{"formula": "tetragonal Mg6SiSb2Te", "sg": "P-4m2", "xc": "DFT-PBE", "formation energy [eV per atom]": -0.40}
{"formula": "Cu3NbS4", "sg": "Fmm2", "xc": "r²SCAN+rVV10", "formation energy [eV per atom]": -0.67}
{"formula": "RaMnCrO4", "sg": "Cc", "xc": "DFT-r2SCAN", "formation energy [eV per atom]": -2.37}
{"formula": "tetragonal SrCrAs", "sg": "P4/nmm", "xc": "DFT-r2SCAN", "formation energy [eV per atom]": -0.79}
{"formula": "hexagonal Pr2Lu3Au4", "sg": "P6_3/mcm", "xc": "DFT-r2SCAN", "formation energy [eV per atom]": -0.71}
{"formula": "K2MnF5", "sg": "C2/m", "xc": "r²SCAN+U+rVV10", "formation energy [eV per atom]": -2.92}
{"formula": "monoclinic PbLu2F8", "sg": "P2_1/m", "xc": "DFT-HSE06", "formation energy [eV per atom]": -3.73}
{"formula": "tetragonal Cu2BeO3", "sg": "I-4m2", "xc": "DFT-r2SCAN", "formation energy [eV per atom]": -1.47}
{"formula": "β-Zn2V2O7", "xc": "DFT-r2SCAN", "formation energy [eV per atom]": -2.22}
{"formula": "Ca3Mn2Ag2Bi4", "sg": "C2", "xc": "r²SCAN+rVV10", "formation energy [eV per atom]": -0.46}
{"formula": "rhombohedral CuFe(CN)2", "sg": "R3m", "xc": "DFT-r2SCAN", "formation energy [eV per atom]": 0.46}
{"formula": "orthorhombic Si2ON2", "sg": "Cmc2_1", "lab value": "formation enthalpy = -888 kJ/mol (powder, 298.15 K, Knudsen-cell mass spectrometry)", "xc": "r²SCAN+rVV10", "formation energy [eV per atom]": -1.87}